Simulation summary

1. Hf$_3$Pd$_4$Si$_4$ [Immm]: MS-PBEl volume 15.8 Å³/atom
2. Al$_2$Co$_2$NiRu [P3m1]: DFT-r2SCAN volume 11.8 Å³/atom
3. Ni$_4$Ru$_5$ [I4/mmm]: DFT-PBEsol volume 12.1 Å³/atom
4. S$_4$Se$_4$TaW$_3$ [Imm2], biaxial ε$_∥$ = -1.6%, (010) plane: HSE06+D3(BJ) volume 17.7 Å³/atom
5. Zr2InN [P63/mmc], +1.6% biaxial strain in the (0001) plane: r²SCAN+rVV10 volume 17.7 Å³/atom
6. B19 WIr [Pmma]: BLYP volume 15.8 Å³/atom [observed: volume = 14.78 Å³/atom (diffraction)]
7. InMg$_3$Pb$_2$Pd$_2$Ru [Amm2]: r²SCAN+rVV10+SOC volume 19.0 Å³/atom
8. Co3PdNi2 [P2/m]: DFT-HSE06 volume 12.6 Å³/atom
9. C$_6$H$_4$S$_4$ [P$\bar{1}$], at p = 1.5 GPa: r²SCAN+rVV10 volume 12.8 Å³/atom [observed: C6H4S4 (P-1) at ambient pressure: volume = 14.46 Å³/atom (100 K, diffraction)]
10. NbTa$_2$W$_5$ [Fmmm]: DFT-r2SCAN volume 16.5 Å³/atom
11. Cr$_4$SiV$_3$ [Pmmm]: MACE-MPA-0 (machine-learned potential) volume 12.3 Å³/atom
12. Ti2InAl [P4/mmm], +1.6% biaxial strain in the (100) plane: AM05 volume 17.5 Å³/atom